Simulation summary

compound & symmetry & case & functional & remark & result & observed \\
\hline
Li$_{4}$RhAg$_{3}$ & R$\bar{3}$m, no. 166 & - & r²SCAN & - & elastic stiffness constant C$_{33}$ 114.3 GPa; elastic stiffness constant C$_{44}$ 15.10 GPa; Voigt-Reuss-Hill Poisson ratio ν$_{VRH}$ 0.378; longitudinal acoustic velocity (polycrystalline average) 3.497 km/s; v$_{t}$ (polycrystal) 1.551 km/s; Debye temperature Θ$_{D}$ from the average sound velocity 215.1 K & - \\
Ca$_{2}$ScTaO$_{6}$ & Fm$\bar{3}$m, no. 225 & keeping the Ca$_{2}$ScBiO$_{6}$ lattice & QSGW & - & calculated energy gap 6.21 eV & - \\
GeSeTe & - & sheet, ε$_{biax}$ = -1% in plane & MS2 & - & mean density of states in a window of roughly ±0.2 eV centred on E$_{F}$ 0.565 states/eV per atom; elastic strain energy 3.081 meV/atom; average in-plane stress σ$_{2D}$ (+ tensile, − compressive) -0.803 N/m & - \\
β-plutonium sesquioxide & - & under uniaxial strain of +1.2% in the [11$\bar{2}$0] direction & SOGGA11 & doubtful & mean density of states in a window of roughly ±0.2 eV centred on E$_{F}$ 1.826 states/eV per atom; spin polarisation of the electronic states near the Fermi level 100 % & - \\
CaIn2Bi & P4/mmm & - & GGA-PBEsol & - & formation enthalpy -0.42 eV atom⁻¹ & - \\
Rh3Co4Ag & Cm & - & PET-OMat-S (machine-learned potential) & - & cell volume per atom 13.1 Å^3/atom & - \\
PtCo$_{4}$Ni$_{3}$ & Pmm2, no. 25 & - & GGA-PBEsol & - & distance from platinum to the furthest atom in its first coordination sphere 2.594 Å & - \\
As$_{4}$Te$_{3}$ & R$\bar{3}$m, no. 166 & +1.6% (0001) biaxial strain, out-of-plane dimension fixed & DFT-LDA & - & mean density of states in a window of roughly ±0.2 eV centred on E$_{F}$ 0.058 states/eV per atom & - \\
Co$_{3}$NiGe$_{4}$ & Pm, no. 6 & - & GGA-PBEsol & - & formation enthalpy -0.32 eV atom⁻¹ & - \\
CdZn3Se4 & I-42m & - & HSE & - & calculated energy gap 2.06 eV & CdZn3Se4 (alloy, F-43m): band gap = 2.46 eV (film, 15 K, photoluminescence) \\
Mo$_{2}$Ag$_{3}$Co$_{3}$ & Amm2, no. 38 & under uniaxial strain of +1.5% in the [010] direction & PET-OMat-S (machine-learned potential) & - & cell volume per atom 14.8 Å^3/atom & - \\
MgAuP & P63/mmc & - & GGA-PBEsol & - & mean density of states in a window of roughly ±0.2 eV centred on E$_{F}$ 0.203 states/eV per atom & - \\
Sc$_{3}$S$_{4}$ & C2/m, no. 12 & - & GGA-PBEsol & - & mean density of states in a window of roughly ±0.2 eV centred on E$_{F}$ 0.283 states/eV per atom & - \\
SrAg$_{2}$SnS$_{4}$ & I222, no. 23 & - & HSE & - & cell volume per atom 24.3 Å^3/atom & - \\
YAuOS & Cmme, no. 67 & - & mBEEF & - & calculated energy gap 0.56 eV & - \\
Ti$_{5}$TaSb$_{2}$ & P$\bar{4}$m2, no. 115 & under uniaxial strain of +2% in the [001] direction & HSE & doubtful: the average over energy may be far from the value at the Fermi level itself, and can even change the other way & mean density of states in a window of roughly ±0.2 eV centred on E$_{F}$ 0.994 states/eV per atom & - \\
In$_{4}$NP$_{2}$As & P3m1, no. 156 & - & PET-MAD-S 1.6 (machine-learned potential) & - & elastic stiffness constant C$_{44}$ 26.03 GPa; Voigt-Reuss-Hill Poisson ratio ν$_{VRH}$ 0.312; empirical-model Hv 4.618 GPa; longitudinal acoustic velocity (polycrystalline average) 4.566 km/s; v$_{t}$ (polycrystal) 2.386 km/s; Debye temperature Θ$_{D}$ from the average sound velocity 277.2 K & - \\
Mg$_{2}$NiGaO$_{6}$ & R3, no. 146 & under biaxial strain of -1% in the (0001) plane & GGA-PBEsol & - & magnetic moment 0.10 μB/atom & - \\
rutile VO2 & P42/mnm & -2.4% uniaxial strain along [110] & r²SCAN & - & mean transverse strain ε$_{trans}$ 0.396 % & - \\
Ag$_{2}$Li$_{2}$TiS$_{4}$ & Aem2, no. 39 & - & HSE & doubtful: it includes the strain energy of another functional's geometry & ΔE relative to the I$\bar{4}$2m configuration -15.68 meV/atom & - \\
CoCu$_{11}$ & C2/m, no. 12 & - & SevenNet-0 (machine-learned potential) & - & cell volume per atom 11.8 Å^3/atom & - \\
Ni$_{3}$AuInBi & P$\bar{6}$m2, no. 187 & - & r²SCAN & - & cell volume per atom 16.5 Å^3/atom & - \\
Ni2CrAl3O8 & R-3m & - & r²SCAN & - & formation enthalpy -2.53 eV atom⁻¹ & - \\
Zn$_{2}$CdMg$_{4}$STe$_{6}$ & Cm, no. 8 & - & GGA-PBEsol & - & formation enthalpy -0.67 eV atom⁻¹ & - \\
TiFe2In & P4/mmm & - & DFT-LDA & - & formation enthalpy -0.13 eV atom⁻¹ & - \\
CaZn$_{2}$O$_{3}$ & Immm, no. 71 & - & SevenNet-l3i5 (machine-learned potential) & without LO-TO splitting & highest phonon wavenumber at q = 0 (without LO–TO splitting) 577 cm⁻¹ & - \\
NiCu$_{6}$ & C2/m, no. 12 & uniaxial [010] strain of +1.5%, laterally clamped & SevenNet-l3i5 (machine-learned potential) & - & elastic strain energy 1.833 meV/atom; uniaxial stress (tension positive) 3.285 GPa & - \\
YSeCl & Pmmn, no. 59 & - & rev-vdW-DF2 & doubtful & reciprocal of the direction-averaged inverse hole effective mass 0.679 m0 & - \\
CaZn$_{2}$As$_{2}$ & P4/nmm, no. 129 & - & DFT-LDA & - & formation enthalpy -0.44 eV atom⁻¹ & - \\
NbCo$_{7}$ & Fm$\bar{3}$m, no. 225 & - & AM05 & - & magnetic moment 1.04 μB/atom & - \\
NbSn$_{4}$S$_{8}$Se$_{2}$ & C2/m, no. 12 & - & r²SCAN+D3(BJ) & - & cell volume per atom 23.2 Å^3/atom & - \\
Ni2AuCuIn8 & P422 & +1.5% shear strain between [001] and [110] & DFT-LDA & - & mean density of states in a window of roughly ±0.4 eV centred on E$_{F}$ 0.428 states/eV per atom & - \\